GW (G0W0 from r²SCAN) gives PdO2F2 [P-1] (at 1 GPa) a calculated Eg (direct) of 2.644 eV.
HSE06 predicts that SrPbW2O8 [I-4] (on the lattice of BaSrW2O8) has a calculated Eg (direct) of 5.351 eV and a directional harmonic mean hole mass ⟨1/mh*⟩⁻¹ of 2.793 m0.
HSE06 gives MgCdZn2S4 [R3m] a calculated Eg (direct) of 2.793 eV and a directional harmonic mean hole mass ⟨1/mh*⟩⁻¹ of 0.587 m0.
r²SCAN+rVV10 predicts that BiAs2GaSe2Te4 [Pm] (remark: doubtful: the gap is so narrow that the bands may be crossed or inverted) has a calculated Eg (direct) of 0.106 eV.
PBEsol gives LuYO4 [Cm] a calculated Eg (direct) of 3.646 eV.
HSE12s predicts that Cu2SnTe3 [Imm2] (remark: doubtful) has a calculated Eg (direct) of 0.401 eV.
HSE06 gives Cu2Sc4AsPSe4 [C222] a calculated Eg (direct) of 1.450 eV.
DD-r²SCANH predicts that Bi2GeO5 [Cmc21] ((100) biaxial strain, ε = +2%) has a calculated Eg (direct) of 4.250 eV. Experiment gives Bi2GeO5 (orthorhombic, Cmc21) an optical gap of 3.35 eV (powder, nanostructure, from absorption edge near 370 nm, nanosheet microflowers, UV-vis diffuse reflectance).
vdW-DF3-opt1 gives HfZrMo4O16 [C2] (at 20 GPa) a calculated Eg (direct) of 2.883 eV.
GW (G0W0 from r²SCAN) gives ScAgOSe [P4/nmm] a calculated Eg (direct) of 2.131 eV.
r2SCAN gives TiSn3O8 [Immm] a calculated Eg (direct) of 2.542 eV.
LDA gives Zn2HgS2Te [Imm2] (remark: doubtful: the gap is so narrow that the bands may be crossed or inverted) a calculated Eg (direct) of 0.073 eV.
mBJ gives Sr2AuAsO6 [C2/m] ((010) biaxial strain, ε = -0.75%) a calculated Eg (direct) of 2.561 eV.
TASK predicts that Tl2VSCl5 [I4mm] has a calculated Eg (direct) of 1.274 eV.
HSE06 gives Rb2CdSiTe4 [I-42m] a calculated Eg (direct) of 2.161 eV and a directional harmonic mean hole mass ⟨1/mh*⟩⁻¹ of 0.621 m0.
AM05 predicts that disodium selenide (Na2Se) [Pn-3m] (same cell size and shape as Ag2Se) has a calculated Eg (direct) of 1.737 eV.
HSE06 gives In2CaF4 [I4/mmm] a calculated Eg (direct) of 2.800 eV and a median optical excitation energy of 3.914 eV.
HSE06 gives PbO [P63mc] a calculated Eg (direct) of 2.602 eV. Measurements on PbO (P4/nmm) find a smallest direct gap of 2.84 eV (300 K, optical absorption).
HSE06@PBE predicts that ordered Mg0.5Zn0.5O [Cm] ((001) biaxial strain, ε = +0.8%) has a calculated Eg (direct) of 3.633 eV. When Mg0.5Zn0.5O (alloy, P63mc) is measured, the band gap is 4.5 eV (film).
rVV10 predicts that C4Se6 [P21/c] has a calculated Eg (direct) of 1.065 eV.
DD-r²SCANH gives SrY2F8 [P4/mmm] a calculated Eg (direct) of 12.08 eV.
HSE06 gives Sr4MgZnSb4 [Cm] ((001) biaxial strain, ε = -1.5%) a calculated Eg (direct) of 1.354 eV.
PBEsol gives Rb2TlLuCl6 [P4/mmm] a calculated Eg (direct) of 1.425 eV.
HSE06 predicts that Mg5ZnSe3Te3 [P3m1] ((11-20) biaxial strain, ε = +1.5%) has a calculated Eg (direct) of 2.344 eV, a directional harmonic mean hole mass ⟨1/mh*⟩⁻¹ of 0.388 m0, an elastic strain energy of 2.833 meV/atom and a mean biaxial stress (tension positive) of 1.070 GPa.
LDA predicts that C5H5N3O [P-1] (at 2 GPa) has a calculated Eg (direct) of 1.987 eV.
TASK gives Y2Zr2Se7 [C2/m] a calculated Eg (direct) of 1.913 eV.
DD-RSH-CAM predicts that CsBrI6 [R-3m] has a calculated Eg (direct) of 2.233 eV and a median optical excitation energy of 4.410 eV.
HSE06 gives La4Ti3O12 [R-3] ((11-20) biaxial strain, ε = -1%) a calculated Eg (direct) of 4.456 eV. Measurements on unstrained La4Ti3O12 (R-3) find a band gap of 3.95 eV (powder, diffuse reflectance onset).
PBEsol+D3(BJ) gives C2H2Cl4 [P21/c] a calculated Eg (direct) of 5.249 eV.
HSE06 predicts that AlSiO3 [P-31m] (+2% [1-100] uniaxial strain, lateral dimensions fixed) has a calculated Eg (direct) of 6.861 eV, a directional harmonic mean hole mass ⟨1/mh*⟩⁻¹ of 0.785 m0, an elastic strain energy of 4.942 meV/atom and a uniaxial stress σ (positive in tension) of 7.238 GPa.
LC-ωPBE gives Ga6As3P2Sb [Cm] ([001] axis strained uniaxially by +2%) a calculated Eg (direct) of 5.170 eV and a median optical excitation energy of 8.543 eV.
sX-LDA predicts that Hg2Cd3S4Se [I-4m2] (same cell size and shape as Hg2Mg3S4Se) has a calculated Eg (direct) of 1.088 eV.